DFT results

Sc$_3$GeB (Pm$\bar{3}$m, No. 221), (110) slab; r2SCAN; surface energy: 1.41 J/m2
AuPdAgO$_4$ (Pmc2$_1$, No. 26), temperature: 300; Boltzmann equation in PET-MAD, on a structure that the potential relaxed and DFT didn't; share of the lattice thermal conductivity that is tunnelling between modes at 300 K by the Boltzmann equation in a learned potential: 1.00 %; share of the heat-carrying phonons' scattering that is by four-phonon collisions at 300 K by the Boltzmann equation in a learned potential: 8.0 %; free path beyond which half of the heat is carried at 300 K by the Boltzmann equation in a learned potential: 39.7 nm; lattice thermal conductivity along a at 300 K by the Boltzmann equation in a learned potential: 33.21 W/(m K); lattice thermal conductivity along b at 300 K by the Boltzmann equation in a learned potential: 10.21 W/(m K); lattice thermal conductivity along c at 300 K by the Boltzmann equation in a learned potential: 2.89 W/(m K)
GaNbSi (I4$_1$/amd, No. 141); r2SCAN; calculated band gap: 0.00 eV
Bi$_{12}$O$_{20}$C (R3, No. 146), wavelength: 248, thickness: 2000, diameter: 50, bias: 3, gap: HSE06, bands: semilocal; HSE06, with r2SCAN's spin-orbit correction; calculated band gap in the photodiode: 3.18 eV
double perovskite TaAlSr$_2$O$_6$ (Fm$\bar{3}$m, No. 225); r2SCAN; calculated least direct gap: 4.18 eV
BaSn5S6 (Pmn21); r2SCAN+rVV10; formation energy: -0.82 eV/atom
AgMnF6 (P-1); r2SCAN+U; formation energy: -2.08 eV/atom
FeHf (Pm$\bar{3}$m, No. 221); r2SCAN; volume: 15.3 Å³/atom
SnCdTe$_2$ (I$\bar{4}$2d, No. 122); r2SCAN+rVV10; formation energy: -0.20 eV/atom
TiYN$_2$ (R$\bar{3}$m, No. 166); G₀W₀@r2SCAN; lifetime of electrons at 2 eV by G0W0: 2.4 fs; inelastic mean free path of electrons at 2 eV by G0W0: 0.6 nm; inelastic mean free path of electrons at 5 eV by G0W0: 0.9 nm; lifetime of holes at 2 eV by G0W0: 9.5 fs; inelastic mean free path of holes at 2 eV by G0W0: 4.3 nm
TaAu$_3$Te$_4$ (P$\bar{4}$3m, No. 215), temperature: 600, bands: hse06, carriers: holes, doping: 19; phonons at Γ and the response to a field (r2SCAN+rVV10); static permittivity, as AMSET was given it: 10.6; polar phonon's effective energy: 9 meV
SrLa3Mn4Sn4 (P4mm); r2SCAN; formation energy: -0.56 eV/atom
Cs4Te3S3 (P21/m); DD-RSH-CAM with spin-orbit coupling; calculated excess of the least direct gap over the band gap by DD-RSH-CAM: 0.03 eV
Pd$_3$H$_2$ (R$\bar{3}$c, No. 167), spin-orbit: if heavy; r2SCAN; logarithmic mean energy of the phonons that couple in r2SCAN, with any correction for spin-orbit coupling: 24.9 meV; London penetration depth without defects in r2SCAN, with any correction for spin-orbit coupling: 41 nm; coherence length without defects in r2SCAN, with any correction for spin-orbit coupling: 1305 nm; product of λ and the phonons' mean square energy in r2SCAN, with any correction for spin-orbit coupling: 940 meV²
AlSb (Pbam, No. 55); r2SCAN+rVV10; bulk modulus: 50 GPa; vs expt.: AlSb (F-43m): bulk modulus = 58.2 GPa
SnCuMg (F$\bar{4}$3m, No. 216), (100) slab; r2SCAN; surface energy: 1.12 J/m2